DFT results

ordered In0.4Ga0.4Al0.2P (R3m) by PET-OMAD-S (machine-learned potential) -> Hill shear modulus 36.36 GPa, Young's modulus E in the Hill approximation 93.45 GPa, stiffness matrix element C11 126.6 GPa, stiffness matrix element C12 47.74 GPa, stiffness matrix element C13 40.08 GPa, stiffness matrix element C33 143.6 GPa
CoPtFe2 (Pmmm), (1 1 0) face, 4.2 Å thick layer by rSCAN -> electronic density of states near the Fermi level (within about 0.2 eV) 0.769 states/eV per atom, spin polarization around the Fermi energy -64.15 %, maximum spin magnetic moment on a single atom 3.170 Bohr magnetons
1T-PtSe2 (P-3m1), Sb substituting for Se, 1 in 18 by optB88-vdW (remark: doubtful) -> electronic density of states near the Fermi level (within about 0.4 eV) 0.252 states/eV per atom
PdRuSi4 (R-3m), neutral Ru monovacancy, supercell of 24 atoms by GGA-PBE (remark: doubtful) -> electronic density of states near the Fermi level (within about 0.4 eV) 0.370 states/eV per atom
Al5In3O12 (P1) by MACE-MPA-0+D3(BJ) (machine-learned potential) -> bulk modulus B0 203 GPa
periclase (magnesium oxide), (0 0 1) face, 10.5 Å thick layer by rSCAN (remark: doubtful: it includes the strain energy of another functional's geometry) -> E_surf 1.1 J m-2; vs experimental value: surface energy 1.2 J/m² ((001) face, extrapolated to 0 K, cleavage or contact angle)
ordered MoSe0.75S1.25 (Cm), Sc-for-Mo substitution (site 2 of 4), 25% Sc substitution by PBE+D3(BJ) (remark: doubtful) -> total spin magnetic moment of the cell 0.291 Bohr magnetons, maximum spin magnetic moment on a single atom 0.166 Bohr magnetons
Ag2GeS3 (Cmc21), (010) surface, 10.6 Å film by GGA-PBEsol -> computed band gap 1.0 eV; vs experimental value: Ag2GeS3 (Cmc21): optical gap 2.04 eV (extrapolated as for an indirect gap, at an unstated temperature, by diffuse reflectance, on a polycrystalline sample)
L12 TiZn3 (Pm-3m) by r²SCAN -> electronic density of states near the Fermi level (within about 0.2 eV) 0.731 states/eV per atom, average band velocity magnitude at EF 3.791 10⁵ m/s
ordered Cs0.25Rb0.75Cl (Im-3m) by MACE-MPA-0 (machine-learned potential) -> cell volume per atom 33 Å³ per atom
ordered Sc0.8Ga0.2N (C2/m), (1 1 0) face, 11.9 Å thick layer by GGA-PBE -> E_vac − E_CBM 2.8 eV
Al4CuRu (I422), (1 0 0) face, 6.0 Å thick layer by vdW-DF-cx -> electronic density of states near the Fermi level (within about 0.2 eV) 0.667 states/eV per atom